Calculated properties

K2NbO6Ta in R3m, rhombohedral; HSE06@PBE; computed smallest valence-to-conduction band gap at the same k-point 3.855 eV
ferroelectric lithium tantalate in R3c, rhombohedral; GW (G0W0 from PBE); computed smallest valence-to-conduction band gap at the same k-point 5.221 eV [expt.: smallest direct gap 4.9 eV (298 K)]
BGaNP in P3m1, trigonal, at 5 GPa; HSE06 hybrid DFT; computed smallest valence-to-conduction band gap at the same k-point 1.486 eV
Zn2SiO4 in I-42d, +4.5% shear strain between [110] and [001]; GGA-PBE; computed smallest valence-to-conduction band gap at the same k-point 2.689 eV [expt.: unstrained Zn2SiO4 (willemite, R-3): band gap 5.4 eV]
Mg2ZnO3 in P-3m1, -0.8% uniaxial strain along [1-100]; PBE+D3; computed smallest valence-to-conduction band gap at the same k-point 3.286 eV
BeNa2O4Si in Pc, monoclinic; r2SCAN meta-GGA; computed smallest valence-to-conduction band gap at the same k-point 5.369 eV
ordered Cd0.25Zn0.75S in P3m1, trigonal; SCAN; computed smallest valence-to-conduction band gap at the same k-point 2.091 eV [expt.: Cd0.25Zn0.75S (alloy, P63mc): band gap 3.2 eV (film, optical absorption)]
BeSc2P2S in P-6m2; GW (G0W0 from PBE); computed smallest valence-to-conduction band gap at the same k-point 1.951 eV
BaIn2O5Sr in Cc, monoclinic; GGA-PBE; computed smallest valence-to-conduction band gap at the same k-point 1.034 eV
BaCs2Si4 in Ima2, orthorhombic; DFT-LDA; computed smallest valence-to-conduction band gap at the same k-point 1.147 eV
tetragonal lead titanate; HSEsol; computed smallest valence-to-conduction band gap at the same k-point 3.868 eV
O6Pb2SnZr in R3m, rhombohedral, +0.8% biaxial strain in the (0001) plane; GLLB-SC; computed smallest valence-to-conduction band gap at the same k-point 5.146 eV